Calculated properties

According to DFT-r2SCAN, Al$_{4}$ZrC$_{4}$ (P$\bar{3}$m1, no. 164) (at 4 gigapascals) has a cell parameter a of 3.318 Å, a c-axis length of 21.83 Å, a crystal density of 3.945 g/cm³, a mean NN distance of 2.027 Å, a minimum first-shell coordination distance d$_{min}$ of Al of 1.903 Å and a longest Al–X distance (X = first-shell neighbor) of 2.162 Å. Experiment gives Al4ZrC4 (P-3m1) at ambient pressure a = 3.325, c = 21.972 Å (X-ray powder diffraction).
According to DFT (LDA), Ga$_{2}$AlAs$_{2}$Sb (P3m1, no. 156) has an arithmetic mean of the Voigt and Reuss shear moduli of 38.37 GPa, a polycrystalline Young's modulus (Hill) of 96.40 GPa, an elastic modulus C$_{11}$ of 123.0 GPa, an elastic modulus C$_{12}$ of 43.03 GPa, an elastic modulus C$_{13}$ of 32.05 GPa and an elastic modulus C$_{33}$ of 133.2 GPa.
At the MACE-MPA-0 (machine-learned potential) level, HgZnS2 (R3m) shows a volume of 23.5 Å³ per atom.
According to DFT-PBEsol, RuCoAl2 (Fm-3m) has a crystal density of 7.235 g/cm³, a mean NN distance of 2.517 Å, a cell parameter a of 5.813 Å and a ⟨d⟩ from the Co site to its 8 NNs of 2.517 Å.
At the DFT-PBEsol level, Cd2LaTaN4 (I-4m2) (at 6 GPa) shows an average DOS within approximately ±0.2 eV of the Fermi level of 0.070 states/eV per atom.
According to DFT (LDA), In$_{3}$GaSe$_{2}$S$_{2}$ (P3m1, no. 156) has a directionally averaged hole effective mass (harmonic mean) of 0.141 mₑ.
At the PET-OMAD-S (machine-learned potential) level, GeSi$_{9}$ (R3m, no. 160) shows a wavenumber of the lowest-lying optical phonon at the Brillouin zone centre (negative if imaginary) of 64.36 1/cm.
At the HSE06@PBE level, Ga$_{2}$AlN$_{3}$ (Immm, no. 71) (-2% uniaxial strain parallel to [100]) shows a calculated E$_{g}$ (direct) of 2.751 eV. In experiments on Ga2AlN3 (alloy, P63mc), the band gap is 4.09 eV (film, photoluminescence peak).
At the LAK level, NaMgPt$_{4}$ (P$\bar{6}$, no. 174) shows an average DOS within approximately ±0.2 eV of the Fermi level of 0.450 states/eV per atom.
According to DFT-PBE, MgO (P4$_{2}$/mnm, no. 136) has an electron effective mass m* of 0.36 mₑ.
At the DFT-PBE level, W$_{3}$Ag (P2/m, no. 10) shows a crystal density of 16.65 g/cm³, a mean NN distance of 2.700 Å, a cell parameter a of 2.700 Å, a length of lattice vector b of 4.551 Å, a c-axis length of 5.446 Å and a lattice angle β of the conventional cell of 100.6 deg.
According to PET-OMat-S (machine-learned potential), Sn4PbSi3 (Pmm2) has a wavenumber of the lowest-lying optical phonon at the Brillouin zone centre (negative if imaginary) of 29.83 1/cm.
According to DFT-PBE, Cs$_{3}$CoBr$_{5}$ (I4/mcm, no. 140) (in the ferromagnetic phase) (remark: doubtful) has a calculated E$_{g}$ of 0.91 eV.
According to DFT-HSE06, ScBi$_{2}$AlO$_{6}$ (R3, no. 146) ((0001) in-plane biaxial strain of +3%, no out-of-plane cell relaxation) has a calculated E$_{g}$ (direct) of 4.366 eV.
According to PBE+D3(BJ), W$_{3}$MoS$_{4}$Se$_{4}$ (Cm, no. 8) has a minimum first-shell coordination distance d$_{min}$ of S of 2.397 Å and a longest S–X distance (X = first-shell neighbor) of 2.407 Å.
At the SevenNet-l3i5 (machine-learned potential) level, NbTiC (P3m1, no. 156) (remark: without LO-TO splitting) shows a highest phonon wavenumber at q = 0 (without LO–TO splitting) of 577 1/cm.